Simulation summary

crystal, symmetry, experiment, method, remark, result
Fr2NaGaCl6 (francium sodium gallium chloride), Fm-3m, -, r2SCAN+rVV10 shifted to the HSE06 gap, -, onset of direct absorption at 10 per μm 7.30 eV; direct absorption at 589 nm 0.00 per μm; efficiency of an ideal solar cell 0.5 μm thick by direct absorption 0.0 %
intermetallic Mg2RhGa8, P4/mmm, -, r²SCAN, -, states at the Fermi level per eV per atom of its element (Rh 4d) 0.37; states at the Fermi level per eV per atom of its element (Ga 4s) 0.11; states at the Fermi level per eV per atom of its element (Ga 4p) 0.28
Sc2IrSi (scandium iridium silicide), P2_1/m, -, r²SCAN, -, colour CIELAB (L*) 75; colour CIELAB (a*) 2; colour CIELAB (b*) 3; colour CIELAB (C*) 3
EuBrCl2, Pm, -, r2SCAN+rVV10, -, net moment 1.50 μB/atom
CdVBr4, C2/m, -, r2SCAN+U+rVV10, -, net moment 0.00 μB/atom
Er3Si3O10F, P2_1/c, volume 12.17 Å³/atom (diffraction), r²SCAN, -, volume 12.1 Å³/atom
C12H22F3OP, Cc, -, r2SCAN+rVV10, -, mean Bader charge (C) 0.00 e; mean Bader charge (H) 0.04 e; mean Bader charge (P) 2.54 e; mean Bader charge (O) -1.24 e; mean Bader charge (F) -0.69 e
intermetallic Sc3Pt2Au3, P-62m, -, r²SCAN, -, resistivity times mean free path along worst axis 16.6 ×10⁻¹⁶ Ω m²
Zr3RhPt2ZnIn2, Amm2, -, r²SCAN, "metallic, and in good metals electrons carry most of the heat", bulk over shear modulus 3.23; longitudinal sound speed 4.38 km/s; transverse sound speed 2.05 km/s; mean sound speed 2.31 km/s; Debye temperature 259 K; minimum lattice thermal conductivity 0.67 W/(m K)
Sr2Pt4Al3Ge, P-4m2, -, r²SCAN, -, "electrons per atom (filled shells, Ge 4p) 3.0; band centre from the Fermi level (filled shells, Ge 4p) -3.48 eV"
C9H14Cl6N2O4, P2_1, -, r2SCAN+rVV10, -, distance to the next valence band 0.00 eV
Ag2CdSnTe4 (silver cadmium tin telluride), I-42m, -, r2SCAN+rVV10, -, shear modulus 12.6 GPa; Young's modulus 34.6 GPa; Poisson ratio 0.37; density 5.97 g/cm³; hydrostatic bulk modulus 44.3 GPa; universal anisotropy index 0.99
Cu5PSe4Cl2, Amm2, -, r²SCAN, -, electron density of states mass 0.24 m_e; effective density of conduction states at 300 K 2.9e+18 per cm³; distance to the next conduction band 0.99 eV; hole mass 1.5 m_e; hole density of states mass 4.1 m_e; effective density of valence states at 300 K 2.1e+20 per cm³
Y3Au2Zn2Si4 (yttrium gold zinc silicide), Immm, -, r²SCAN, -, plasma frequency 3.47 eV; rms Fermi velocity 4.83 ×10⁵ m/s; resistivity times mean free path 21.4 ×10⁻¹⁶ Ω m²; lowest plasma frequency 2.44 eV; highest plasma frequency 3.99 eV; resistivity times mean free path along best axis 17.0 ×10⁻¹⁶ Ω m²
intermetallic ScMgRh4Ga2, P4/mmm, -, r²SCAN, -, interband ε2 (0.5 eV) 28; interband ε2 (0.75 eV) 31; interband ε2 (1 eV) 29; interband ε2 (1.25 eV) 25; interband ε2 (1.5 eV) 22; interband ε2 (2 eV) 21
La2NiGaSi2 (lanthanum nickel gallium silicide), Imm2, -, r²SCAN, -, elastic constant (C44) 57.6 GPa; elastic constant (C55) 37.8 GPa; elastic constant (C66) 56.6 GPa